DFT results

formula  symmetry  case  functional  remark  result  measured
cubic Ca6O8Pt  Fm-3m, cubic  -  r²SCAN  -  m_e* 0.77 m₀  -
InGeAlTe3  P3m1  -  vdW-DF3-opt1  -  volume 27 Å3/atom  -
rhombohedral Al3CuNbTa  R3m, rhombohedral  +2% uniaxial strain along [1-100]  PET-MAD-S 1.6 (machine-learned potential)  -  volume 15 Å3/atom  -
SrLaPd2Sb2  P-3m1  -  HSE06  -  c33 85.90 GPa; c44 29.00 GPa; isotropic Poisson ratio (VRH) 0.319; isotropic aggregate V_P 3.864 km/s; S-wave velocity of the polycrystalline material 1.993 km/s; θ_D^el 223.2 K  -
orthorhombic Ag2GeOTe2  Cmc2_1, orthorhombic  -  MACE-MPA-0 (machine-learned potential)  without LO-TO splitting  highest phonon wavenumber at q = 0 (without LO–TO splitting) 665 cm^-1  -
tetragonal O4SnTi  I-4m2, tetragonal  -  HSE06  -  volume 13 Å3/atom  -
CdZn3O4  P-4m2  +1% uniaxial strain along [001]  PBEsol  without LO-TO splitting  highest phonon wavenumber at q = 0 (without LO–TO splitting) 524 cm^-1  -
tetragonal BiOPSr4  I4mm, tetragonal  -  PET-MAD-S 1.6 (machine-learned potential)  -  frequency of the lowest Γ-point optical mode (negative values denote imaginary frequencies) 60.06 cm^-1; average κ_L at 300 K 1.571 W/(m K); lattice thermal conductivity perpendicular to the c axis at 300 K 1.757 W/(m K); c-axis phonon thermal conductivity κ_ph at T = 300 K 1.200 W/(m K); mean κ_lat of the monoisotopic crystal at T = 300 K 1.574 W/(m K)  -
Rh2O3(II)-type Ga2O3  -  -  TASK  -  calculated minimum direct band gap 4.432 eV  Ga2O3 (β, C2/m): smallest direct gap 4.9 eV (ARPES)
GeSi6C  P3m1  +1.5% biaxial strain in the (0001) plane  SG4  -  D(E) averaged from about 0.2 eV below to about 0.2 eV above E_F 0.111 states/eV per atom; total energy per atom referenced to zero strain 5.014 meV per atom; mean in-plane stress (negative in compression) 2.974 GPa  -
tetragonal CHfOZr  P4/mmm, tetragonal  -  PET-OMAD-S (machine-learned potential)  -  volume 12 Å3/atom  -
orthorhombic AsAu2O8PSr2  Amm2, orthorhombic  -  mBEEF  -  ΔE_f -2.0 eV atom⁻¹  -
orthorhombic Cd3STe2  Imm2, orthorhombic  -  AM05  -  volume 31 Å3/atom  -
trigonal Ag4GaIn3O8  P-3m1, trigonal  -  PBEsol  -  calculated minimum direct band gap 1.052 eV  -
rhombohedral RuTi  R-3m, rhombohedral  -  PBEsol  -  θ_D^el 498.7 K  -
SrAlZn2Ga  Imm2  -  SOGGA11  -  D(E) averaged from about 0.2 eV below to about 0.2 eV above E_F 0.355 states/eV per atom  -
orthorhombic H3ISi  Pmn2_1, orthorhombic  -  rVV10  without LO-TO splitting  highest phonon wavenumber at q = 0 (without LO–TO splitting) 2190 cm^-1  -
tetragonal AlO4Sb  I-4, tetragonal  -  MACE-MPA-0 (machine-learned potential)  -  bulk modulus B_0 17 GPa  -
Zn3Ga5  R-3m  -  MACE-MPA-0 (machine-learned potential)  -  c44 15.09 GPa; isotropic Poisson ratio (VRH) 0.426; isotropic aggregate V_P 3.111 km/s; S-wave velocity of the polycrystalline material 1.116 km/s; θ_D^el 145.0 K  -
hexagonal AlGa2PdSr2  P-6m2, hexagonal  -  HSE06  -  calculated energy band gap 0.0 eV  -
tetragonal OSbSe  I4/mmm, tetragonal  -  r²SCAN  doubtful: two programs disagree under PBEsol  frequency of the lowest Γ-point optical mode (negative values denote imaginary frequencies) -114.6 cm^-1  -
α-Ti  P63/mmc  -  r²SCAN  -  D(E) averaged from about 0.2 eV below to about 0.2 eV above E_F 0.932 states/eV per atom; mean Fermi velocity ⟨v_F⟩ 3.113 10⁵ m/s; direction-averaged Drude plasma frequency 3.902 eV; Drude ħω_p (ab-plane component) 3.846 eV; free-carrier plasma energy in the c direction 4.011 eV; ρ_0λ averaged over transport directions 12.11 10⁻¹⁶ Ω m²  plasma energy 2.52 eV (Drude fit by eye to infrared optical constants)
monoclinic CoIr2Zr  C2/m, monoclinic  -  HSE06  -  calculated energy band gap 0.0 eV  -
monoclinic BIn2NP2  Cm, monoclinic  on the lattice of Ga2BNP2  optPBE-vdW  -  D(E) averaged from about 0.2 eV below to about 0.2 eV above E_F 0.043 states/eV per atom  -
rhombohedral HgMg2Te5Zn2  R3m, rhombohedral  -  HSE06  without LO-TO splitting  highest phonon wavenumber at q = 0 (without LO–TO splitting) 283 cm^-1  -
Ca2CuO3  Immm  -  LDA  -  D(E) averaged from about 0.2 eV below to about 0.2 eV above E_F 0.112 states/eV per atom  -
monoclinic HfNb2O8Sr  C2/m, monoclinic  -  HSE06  -  volume 17 Å3/atom  -
rhombohedral AlFe4Si2V  R-3m, rhombohedral  -2.25% biaxial strain in the (10-10) plane, other dimensions held  PBEsol  -  frequency of the lowest Γ-point optical mode (negative values denote imaginary frequencies) 206.2 cm^-1  -
cubic AlN  F-43m, cubic  at 8 GPa  LDA  -  volume 10 Å3/atom  AlN (P63mc) at ambient pressure: volume 10.43 Å³/atom (diffraction)
rhombohedral CdCo3O4  R3m, rhombohedral  -  HISS  not the ground state  largest local spin magnetic moment μ_spin 2.619 μB  -
B3N2P  I-4m2  at 10 GPa  DD-RSH-CAM  -  calculated minimum direct band gap 2.665 eV  -
orthorhombic TaV5  Cmmm, orthorhombic  -  MACE-MPA-0 (machine-learned potential)  -  Hill shear modulus 25.20 GPa; Hill-averaged Young's modulus 72.13 GPa; isotropic Poisson ratio (VRH) 0.431; isotropic aggregate V_P 4.958 km/s; S-wave velocity of the polycrystalline material 1.724 km/s; θ_D^el 240.8 K  -